Simulation summary

We ran r²SCAN on Ba3CrN3 in Cmcm and found that its calculated density is 5.718 g cm⁻³, its mean NN distance is 2.169 Å, its lattice parameter a is 9.041 Å, its b-axis lattice constant is 11.14 Å, its length of lattice vector c is 5.836 Å and its average nearest-neighbor distance at the 3-coordinate Cr site is 1.758 Å.
We ran MACE-MPA-0 (machine-learned potential) on MgCdZn₄O₆ in P3, No. 143 ((0001) in-plane biaxial strain of -1.5%) and found that its total energy per atom referenced to zero strain is 3.301 meV atom⁻¹ and its mean in-plane stress σ_∥ (positive = tensile) is -2.765 GPa.
We ran rMS-RPBEl on BaAg2AlTe4 in I-42m and found that its mean density of states in a window of roughly ±0.2 eV centred on E_F is 0.366 states/eV per atom.
We ran OFR2 on FeCo₂InN in P4/mmm, No. 123 and found that its total magnetic moment per atom is 0.8 μB/atom.
Measurements on LaGe (Cmcm) find a = 4.559, b = 13.766, c = 6.745 Å (diffraction, on the paper's own axes). We ran r²SCAN on LaGe in Cmcm, No. 63 and found that its lattice parameter a is 4.583 Å, its b-axis lattice constant is 13.84 Å, its length of lattice vector c is 6.775 Å, its calculated density is 6.540 g cm⁻³, its mean NN distance is 2.899 Å and its shortest interatomic distance involving La is 3.170 Å.
When Mg₃Zn₂STe₄ in R3m, No. 160 is calculated with GGA-PBEsol, the enthalpy of formation is -0.7 eV/atom.
We ran rev-vdW-DF2 on ZrSnS₂Te₂ in P3̄m1, No. 164 and found that its optical reflectance for 589 nm light is 43.99 %, its 589 nm refractive index is 3.813, its extinction coefficient k at 589 nm is 2.016, its 193 nm refractive index is 1.121 and its extinction coefficient k at 193 nm is 2.299.
We ran PET-OMat-S (machine-learned potential) on NaLi₂MoO₄ in I4̄2m, No. 121 (remark: doubtful: it relaxed to a cell whose proportions differ from the given one's by over 8%) and found that its polycrystalline shear modulus in the Voigt-Reuss-Hill approximation is 20.25 GPa, its Young's modulus (Voigt–Reuss–Hill average) is 53.11 GPa, its elastic constant C11 is 101.4 GPa, its elastic constant C12 is 40.61 GPa, its elastic constant C13 is 41.96 GPa and its elastic constant C33 is 39.54 GPa.
We ran LDA on Cu6SnMoS8 in F-43m (remark: doubtful: the differences between the cells may be largely numerical noise or rounding) and found that its electron effective mass is 0.19 m₀.
When Sc₃SnO₂ in P6₃/mmc, No. 194 is calculated with r²SCAN, the mean density of states in a window of roughly ±0.4 eV centred on E_F is 0.459 states/eV per atom, the polycrystalline shear modulus in the Voigt-Reuss-Hill approximation is 80.82 GPa, the Young's modulus (Voigt–Reuss–Hill average) is 200.7 GPa, the elastic constant C11 is 234.2 GPa, the elastic constant C12 is 66.64 GPa and the elastic constant C13 is 85.58 GPa.
When wolframite InTaO₄ (strained +2.25% in shear between [100] and [010]) is calculated with r²SCAN, the total energy per atom referenced to zero strain is 1.459 meV atom⁻¹ and the shear stress component is 1.706 GPa.
We ran r2SCAN+D3(BJ) on C₂N₂Se in Cmce, No. 64 (at 2 GPa) and found that its theoretical E_gap is 3.6 eV.
When MnGe₄Te₅ in I4, No. 79 is calculated with N12 (remark: not the ground state), the mean atomic volume is 25 Å³ per atom.
We ran r²SCAN on FePt₂Zn in P4/mmm, No. 123 and found that its total magnetic moment per atom is 0.9 μB/atom.
When Cu₂SiSe₃ in P2₁/c, No. 14 ((001) in-plane biaxial strain of -0.75%) is calculated with M11 (remark: doubtful: the k-points may have missed a band edge, or a crossing of bands), the theoretical E_gap is 6.5 eV.
We ran GGA-PBEsol on AlTeS in P2₁/c, No. 14 and found that its mean atomic volume is 23 Å³ per atom.
We ran r²SCAN on Zr₂MoCoIr₂Si₃ in Amm2, No. 38 (keeping the Ti₂MoCoIr₂Si₃ lattice) and found that its mean density of states in a window of roughly ±0.2 eV centred on E_F is 0.593 states/eV per atom.
In the lab, unstrained LiLa2RuO6 (P21/c) shows an ordered moment of 2.2 μB (powder, for Ru, neutron diffraction). When double perovskite LiLa₂RuO₆ ((001) in-plane biaxial strain of +2.4%) is calculated with r2SCAN+rVV10, the maximum local spin moment is 2.023 μ_B and the median photon energy of the optical transitions is 6.579 eV.
We ran rev-vdW-DF2 on HfSnPtTe₆ in P3m1, No. 156 and found that its mean density of states in a window of roughly ±0.2 eV centred on E_F is 0.434 states/eV per atom.
We ran HSE on MoZn₅ in P6̄2m, No. 189 and found that its mean density of states in a window of roughly ±0.2 eV centred on E_F is 0.362 states/eV per atom, its polycrystalline shear modulus in the Voigt-Reuss-Hill approximation is 44.63 GPa, its Young's modulus (Voigt–Reuss–Hill average) is 117.5 GPa, its elastic constant C11 is 143.1 GPa, its elastic constant C12 is 91.72 GPa and its elastic constant C13 is 69.27 GPa.
When C6H12N2Te4 in P-1 is calculated with rMGGAC, the electron effective mass is 2.00 m₀.
When NbCo2 in P63/mmc (+1.6% biaxial strain in the (0001) plane, other dimensions held) is calculated with GGA-PBEsol, the total magnetic moment per atom is 0.4 μB/atom.
We ran r2SCAN-L on CaB₂O₄ in Cccm, No. 66 and found that its threshold energy for strong absorption (10 per micrometer) is 7.979 eV, its optical reflectance for 589 nm light is 7.102 %, its 589 nm refractive index is 1.727, its extinction coefficient k at 589 nm is 0.000, its 193 nm refractive index is 1.929 and its extinction coefficient k at 193 nm is 0.056.
When Rh₂Al₂Si in P3̄m1, No. 164 is calculated with SCAN (remark: doubtful: it includes the strain energy of another functional's geometry), the enthalpy of formation is -0.9 eV/atom.
We ran HSE on BeMnS₂ in I4̄2d, No. 122 (at 4.5 GPa) (remark: doubtful) and found that its hole effective mass (harmonic mean over directions) is 0.773 m₀.
We ran r²SCAN on CaFeIrGe₂ in I4̄m2, No. 119 ((100) in-plane biaxial strain of +0.75%) and found that its total magnetic moment per atom is 0.6 μB/atom.
We ran GGA-PBEsol on K₃CeSb₂S₈ in P2₁/c, No. 14 and found that its enthalpy of formation is -0.9 eV/atom.
When Rh2ZnPdBi8 in Fmmm is calculated with GGA-PBEsol, the mean density of states in a window of roughly ±0.4 eV centred on E_F is 0.393 states/eV per atom.
We ran rSCAN on Ga₅AlAs₄Sb₂ in P3m1, No. 156 (remark: doubtful: so small a gap may close between the k-points) and found that its theoretical E_gap is 0.0 eV.
When Rb₃RuH₆ in Fm3̄m, No. 225 (at 3 GPa) is calculated with PBEsol+SOC, the maximum local spin moment is 0.863 μ_B and the largest single-atom μ_orb (magnitude) is 0.257 μ_B.
We ran r²SCAN on Bi2Te3O10 in C2/c (-0.75% biaxial strain in the (001) plane) and found that its electron effective mass is 2.35 m₀.
In experiments on unstrained AgIn2 (C16, I4/mcm), the band gap is 0 eV (a metal, no gap). When phi-AgIn2 in I4/mcm (+0.5% uniaxial strain along [110]) is calculated with vdW-DF3-opt1, the theoretical E_gap is 0.0 eV.